DFT results

- ZrNF (F-43m): PBE mean electronic relative permittivity 6.742
- alpha-PbO2-type SnO$_2$ (No. 60): PBEsol (remark: doubtful) mean electronic relative permittivity 4.802, long-wavelength refractive index (mean over directions) 2.191 [measured: SnO2 (rutile, P42/mnm): electronic permittivity 3.92 (low temperature); SnO2 (tetragonal, P42/mnm): refractive index 1.997 (293 K)]
- PbTiO3 (I4/mcm): LDA mean electronic relative permittivity 8.671, long-wavelength refractive index (mean over directions) 2.945 [measured: PbTiO3 (P4mm): electronic permittivity 7 (300 K), refractive index 2.668 (ceramic, at 633 nm, 300 K, ellipsometry)]
- PdLi$_2$O$_2$ (No. 71): LDA mean electronic relative permittivity 5.497
- H$_2$CdO$_2$ (No. 164), (0001) biaxial strain, ε = -0.8%: PBEsol+D3(BJ) mean electronic relative permittivity 3.650, long-wavelength refractive index (mean over directions) 1.911, birefringence (extraordinary less ordinary index) -0.211 [measured: unstrained H2CdO2 (P-3m1): refractive index 1.7 (at 589 nm, along c)]
- ordered Ge$_{0.75}$Si$_{0.25}$O$_2$ (No. 148), +2.4% biaxial strain in (0001), no Poisson relaxation: PBEsol (remark: doubtful) mean electronic relative permittivity 5.770, long-wavelength refractive index (mean over directions) 2.402
- ordered Sc$_{0.75}$Ga$_{0.25}$N (No. 12), in the unit cell of Sc$_3$InN$_4$: PBEsol (remark: doubtful) mean electronic relative permittivity 10.27
- Zn$_2$CaP$_2$ (No. 164), (11$\bar{2}$0) biaxial strain, ε = -0.75%: PBEsol (remark: doubtful) mean electronic relative permittivity 11.43, long-wavelength refractive index (mean over directions) 3.380
- ScGa$_2$N$_3$ (No. 186): r2SCAN mean electronic relative permittivity 5.948, long-wavelength refractive index (mean over directions) 2.439, birefringence (extraordinary less ordinary index) -0.023
- ZrSi$_2$N$_4$ (No. 160), +3.6% biaxial strain in (0001), no Poisson relaxation: r2SCAN mean electronic relative permittivity 7.133, long-wavelength refractive index (mean over directions) 2.671, birefringence (extraordinary less ordinary index) 0.147
- InSc$_2$YN$_4$ (No. 10): PBEsol (remark: doubtful) mean electronic relative permittivity 10.13
- Zn3S2Se (P3m1), +2.4% biaxial strain in the (11-20) plane: PBE (remark: doubtful) mean electronic relative permittivity 6.491, long-wavelength refractive index (mean over directions) 2.548
- TiSiC2 (P3m1), +2% biaxial strain in the (0001) plane: LDA (remark: doubtful) mean electronic relative permittivity 12.81, long-wavelength refractive index (mean over directions) 3.579
- MgZnO2 (P3m1): PBE+D3 mean electronic relative permittivity 3.728
- spinel CdY$_2$S$_4$, (001) biaxial strain, ε = -3%: PBEsol (remark: doubtful) mean electronic relative permittivity 6.586, long-wavelength refractive index (mean over directions) 2.566
- SrTiO3 (P4mm), at 3 GPa: PBE mean electronic relative permittivity 6.181, long-wavelength refractive index (mean over directions) 2.486, birefringence (extraordinary less ordinary index) 0.000 [measured: SrTiO3 (Pm-3m) at ambient pressure: electronic permittivity 6.2 (square of refractive index), refractive index 2.4028 (at 600 nm); SrTiO3 (phase not stated) at ambient pressure: size of the birefringence 0.001 (single crystal, 99% 18O-substituted, ferroelectric, approximate low-temperature maximum, zero field, rotating analyzer)]